Computed values

[PBEsol] L12 Ni3Si, vanadium-on-Ni substitution, substitution level 1/24: near-Fermi-level density of states (DOS, window half-width ≈ 0.4 eV) = 0.654 states/eV per atom, spin polarization around the Fermi energy = 0.68 %, net μ_spin per cell = 1.106 Bohr magnetons, largest on-site spin moment = 0.463 Bohr magnetons
[PBEsol] Ca2Pb (Pnma, orthorhombic): unit-cell edge length a = 7.353 Å, unit-cell edge length b = 5.263 Å, lattice parameter c = 9.528 Å, crystal density = 5.177 g/cm3, average nearest-neighbor distance ⟨dNN⟩ = 3.211 Å, minimum nearest-neighbour distance = 3.144 Å; vs experiment: a = 8.072, b = 5.1, c = 9.647 Å (cell quoted from ICSD entry 58920, on the paper's own axes)
[MACE-MPA-0 (machine-learned potential)] ZrTiTe4 (P2/m), Ca substituting for Ti, 1 in 4 (remark: doubtful: it includes the strain energy of another functional's geometry): ΔE_sub = 0.0 eV
[r²SCAN] Ba2La2CoTe2O12 (R-3, rhombohedral), neutral Te vacancy (V(Te)), calculated in a cell of 38 atoms: mean outward displacement of first-shell atoms from the defect site = 0.337 Å, largest displacement of a host atom = 0.431 Å
[SevenNet-0 (machine-learned potential)] MgYAuAg(110) (F-43m, cubic), 9.7 Å thin film: surface energy γ = 0.8 J/m^2
[r²SCAN] YAuCuIn(110) (F-43m, cubic), 4.8 Å thin film: workfunction = 3.7 eV
[PBEsol] Cs2HfBrI5 (I4mm, tetragonal), neutral interstitial Hf (Hf(i)), calculated in a cell of 36 atoms: net μ_spin per cell = 2 Bohr magnetons, largest on-site spin moment = 0.577 Bohr magnetons
[N12] Mg5ZnGa2 (P63/mmc, hexagonal): near-Fermi-level density of states (DOS, window half-width ≈ 0.4 eV) = 0.291 states/eV per atom
[PBEsol] VMoFe2 (P4/mmm, tetragonal): E_form = -0.1 eV per atom
[r²SCAN] Y5PdAl4 (P4/mmm), (110) surface, 10.0 Å film: workfunction = 3.3 eV
[r²SCAN] Hf2CoNi3Si4 (P-4m2, tetragonal): unit-cell edge length a = 3.729 Å, lattice parameter c = 9.588 Å
[HSE06] Pt2S3 (R-3m, rhombohedral), neutral S vacancy (V(S)) (site 3 of 3), calculated in a cell of 40 atoms (remark: doubtful: the average over energy may be far from the value at the Fermi level itself, and can even change the other way): near-Fermi-level density of states (DOS, window half-width ≈ 0.4 eV) = 0.110 states/eV per atom
[r²SCAN] Co4Cu (R-3m, rhombohedral): min. optical phonon freq. at Γ (imag. as negative) = 80.63 1/cm
[TASK] AsSeCl, neutral Cl vacancy (V(Cl)) in a sheet, calculated in a cell of 36 atoms (remark: doubtful): E_vac − E_VBM = 5.2 eV
[LDA] Na2CdSTe(11-20) (P3m1, trigonal), 11.4 Å thin film: E_vac − E_VBM = 4.9 eV
[r²SCAN] Cd3Zn3S4Se2 (P-4m2, tetragonal), neutral Zn vacancy (V(Zn)) (next to 2 S and 2 Se), calculated in a cell of 24 atoms (remark: doubtful: the moment doesn't fit the electron count, so bands are partly filled on this k-mesh): net μ_spin per cell = 1.477 Bohr magnetons, largest on-site spin moment = 0.314 Bohr magnetons